DFT results

Calculations on La3O4Cl (space group P4/mmm) with r2SCAN yield a calculated bandgap energy of 3.27 eV.
With HSE06, we obtain for Bi2 Mn2 Sr1 (space group P-3m1, no. 164) (remark: not the ground state) an enthalpy of formation of -0.49 eV atom⁻¹.
Calculations on GaAl4N2As3 (space group R3m) with AM05 yield a density of electronic states g(E) within roughly 0.2 eV on either side of the Fermi level of 0.071 states/eV per atom.
With r2SCANh+SOC, we obtain for Ag3 S3 Se1 Ta1 (space group R3m, no. 160) a calculated bandgap energy of 2.59 eV.
Calculations on Bi1 O5 V1 (space group C2/c, no. 15) (-0.75% (001) biaxial strain) with HSE06 yield a calculated smallest valence-to-conduction band gap at the same k-point of 2.313 eV.
With PBEsol, we obtain for C2 Si2 Ti3 V1 (space group Pmm2, no. 25) an enthalpy of formation of -0.34 eV atom⁻¹.
Calculations on Al3 As1 Ga1 N3 (space group Cm, no. 8) with PET-MAD-S 1.6 (machine-learned potential) yield an enthalpy of formation of -0.82 eV atom⁻¹.
With r2SCAN, we obtain for ordered CuBS1.5Se0.5 (space group C2, no. 5) (+2% (001) biaxial strain) a longest center-to-vertex distance in the Cu coordination polyhedron of 2.393 angstrom and a lattice strain Δd/d0 of the (001) planes of -1.461 %.
With LDA, we obtain for W2CoB2 (space group Immm) an average volume per atom of 9.9 Å3/atom. In experiments on W2CoB2 (Immm), the volume is 10.26 Å³/atom (diffraction).
Calculations on ordered In2S0.5Se1.5Te (space group R3m, no. 160) with MS-PBEl (remark: doubtful: it includes the strain energy of another functional's geometry) yield an enthalpy of formation of -0.35 eV atom⁻¹.
Calculations on MoVS3Te (space group P3m1) with HSE06+D3(BJ) yield an enthalpy of formation of -0.89 eV atom⁻¹.
Calculations on Ru5Ir (space group P-62m) with HSE06 yield a bulk modulus K of 375 GPa.